{"compound": "CsGaO2", "space_group": "Fd-3m, No. 227", "system": "10 GPa", "method": "r2SCAN", "volume [Å^3/atom]": 17.1}
{"compound": "MoSSe", "system": "ultrathin sheet", "method": "r2SCAN+rVV10", "remark": "doubtful", "electron affinity [eV]": 4.56}
{"compound": "ordered Pt2Ge0.5Si0.5", "space_group": "C2/m, No. 12", "method": "MACE-MPA-0 (machine-learned potential)", "remark": "without LO-TO splitting", "highest phonon wavenumber at q = 0 (without LO–TO splitting) [cm^-1]": 353}
{"compound": "Zr2GeO6", "space_group": "Immm, No. 71", "method": "PBEsol", "volume [Å^3/atom]": 10.3}
{"compound": "FeCoPt6", "space_group": "P4mm", "method": "PBEsol", "mass per unit volume [g/cm^3]": 18.79, "average nearest-neighbor distance [Å]": 2.704, "lattice parameter a [Å]": 3.848, "cell length c [Å]": 7.674, "average Fe-site bond length (12 nearest neighbors) [Å]": 2.721}
{"compound": "BiSbSeTe2", "system": "ultrathin sheet", "method": "PBE+rVV10L", "remark": "doubtful", "valence band maximum below the vacuum level [eV]": 5.17}
{"compound": "BP", "space_group": "Fm-3m, No. 225", "observed": "BP (F-43m): volume = 11.77 Å³/atom (diffraction)", "method": "GFN1-xTB (tight binding)", "volume [Å^3/atom]": 10.5}
{"compound": "Be2BiI", "space_group": "P3m1", "method": "r2SCAN+D3(BJ)", "G_H [GPa]": 11.59, "Young's modulus (Voigt–Reuss–Hill average) [GPa]": 30.24, "elastic stiffness coefficient c11 [GPa]": 77.73, "elastic stiffness coefficient c12 [GPa]": 47.83, "elastic stiffness coefficient c13 [GPa]": 2.22}
{"compound": "Pt3PdGeSi3", "space_group": "Pm, No. 6", "system": "biaxially strained by +1% in the (010) plane", "method": "rev-vdW-DF2", "volume [Å^3/atom]": 15.8}
{"compound": "zinc-blende AlP", "space_group": "F-43m", "system": "+3.38% shear strain between [110] and [001]", "method": "GFN1-xTB (tight binding)", "strain energy [meV atom⁻¹]": 3.757, "shear component of the stress tensor [GPa]": 1.666}
{"compound": "ordered Sn0.2Si0.8C", "space_group": "P3m1, No. 156", "system": "-2% strain applied along the [0001] axis", "method": "PBEsol", "lattice parameter a [Å]": 3.183, "cell length c [Å]": 12.81, "mass per unit volume [g/cm^3]": 4.302, "average nearest-neighbor distance [Å]": 1.884, "minimum first-shell distance around C [Å]": 1.825, "maximum first-shell bond length around carbon [Å]": 2.039}
{"compound": "Cu2CdSnTe2S2", "space_group": "Fmm2, No. 42", "system": "biaxially strained by +3% in the (001) plane", "method": "r2SCAN", "strain energy [meV atom⁻¹]": 8.648, "mean in-plane normal stress in the tension-positive convention [GPa]": 1.764}
{"compound": "SnWTe8", "space_group": "P422, No. 89", "system": "with the lattice vectors of TiWTe8", "method": "r2SCAN", "DOS near E_F (about ±0.2 eV) [states/eV per atom]": 0.681}
{"compound": "InGaAl2As2Sb2", "space_group": "Pm, No. 6", "system": "+2.4% biaxial strain parallel to (001), zero out-of-plane strain", "method": "PBE", "strain energy [meV atom⁻¹]": 11.21, "mean in-plane normal stress in the tension-positive convention [GPa]": 2.536}
{"compound": "HVO2", "space_group": "Cmcm, No. 63", "method": "PBEsol", "formation energy [eV/atom]": -1.85}
{"compound": "NbCo2Pt", "space_group": "P4/mmm, No. 123", "system": "-1% strain applied along the [110] axis", "method": "PBEsol", "total magnetic moment per atom [μ_B/atom]": 0.18}